First-principles data

3R-WS2 in R3m was studied in MACE-MPA-0+D3(BJ) (machine-learned potential), where its volume equals 18 Å³ per atom. In experiments on WS2 (R3m), the volume is 17.74 Å³/atom (diffraction).
Hf2CN in P4/mmm (-2.4% biaxial strain in the (001) plane) was studied in DFT (PBEsol) (remark: without LO-TO splitting), where its highest zone-center phonon frequency equals 616 cm⁻¹.
Sc2GaAlN4 in R3m (at 3 GPa) was studied in DFT-LDA, where its mean electron effective mass equals 0.35 electron masses.
Within DFT (PBEsol), wurtzite MgS in P63mc (started as wurtzite) is found to have a shear modulus (Hill average) of 17.80 GPa, a Young's modulus (Hill average) of 48.46 GPa, an energy relative to the rocksalt structure of 69.34 meV/atom, a Poisson's ratio (Hill average) of 0.361 and a longitudinal speed of sound in a polycrystal of 6.279 km/s.
Within DFT (PBE), SnGeO4 in P21/c is found to have a hole mass (harmonic mean over directions) of 1.516 m_e.
Ge4S2SeTe in Pm (+1% biaxial strain in the (001) plane) was studied in GLLB-SC, where its mean electron effective mass equals 0.28 electron masses.
Within TPSS, wurtzite CdO in P63mc is found to have a volume of 17 Å³ per atom. Experiment gives CdO (Fm-3m) a volume of 12.94 Å³/atom (diffraction).
Within DFT (PBEsol), Hf2ZrTiN4 in P2/m (-1.5% biaxial strain in the (001) plane, other dimensions held) is found to have a density of states within about 0.2 eV of the Fermi level of 0.365 states/eV per atom, an energy relative to the unstrained cell of 10.43 meV/atom and a mean in-plane stress, positive in tension of -10.22 GPa.
Within DFT (PBEsol), NbTaRb2O6 in Pmm2 (at 20 GPa) (remark: doubtful) is found to have a hole mass (harmonic mean over directions) of 1.309 m_e.
Within DFT (PBE), AlLaO3 in R3 (remark: doubtful: it includes the strain energy of another functional's geometry) is found to have a formation energy of -3.0 eV per atom. As measured, La2Al2O6 (R-3c) has a formation enthalpy of -3588 kJ/mol (298 K).
Al3Ag in P4/mmm was studied in MACE-MPA-0 (machine-learned potential), where its lowest optical phonon at the zone centre (negative if imaginary) equals 68.23 cm⁻¹.
Within PET-OMat-S (machine-learned potential), MnB2 in P6/mmm (+0.75% biaxial strain in the (0001) plane) is found to have an energy relative to the unstrained cell of 1.943 meV/atom and a mean in-plane stress, positive in tension of 5.490 GPa.
PbSiGe2 in P-4m2 was studied in r2SCAN meta-GGA (remark: doubtful: differences from other cells or methods may come from unequal k-meshes, smearings or other settings), where its elastic constant C44 equals 43.17 GPa, its Poisson's ratio (Hill average) equals 0.244, its longitudinal speed of sound in a polycrystal equals 4.183 km/s, its transverse speed of sound in a polycrystal equals 2.434 km/s and its elastic Debye temperature equals 271.4 K.
MnPd2Li in Fm-3m (on the lattice of MnPd2Sb) was studied in DFT (PBEsol) (remark: doubtful), where its mean Fermi velocity equals 7.134 10⁵ m/s.
Within DFT (PBEsol), Li4PbN2 in I41/amd is found to have a theoretical smallest direct gap of 0.238 eV.
BiI in P63/mmc was studied in vdW-DF-cx (remark: doubtful: it includes the strain energy of another functional's geometry), where its formation energy equals 0.3 eV per atom. As measured, BiI (C2/m) has a formation enthalpy of -13.33 kcal/mol (298 K).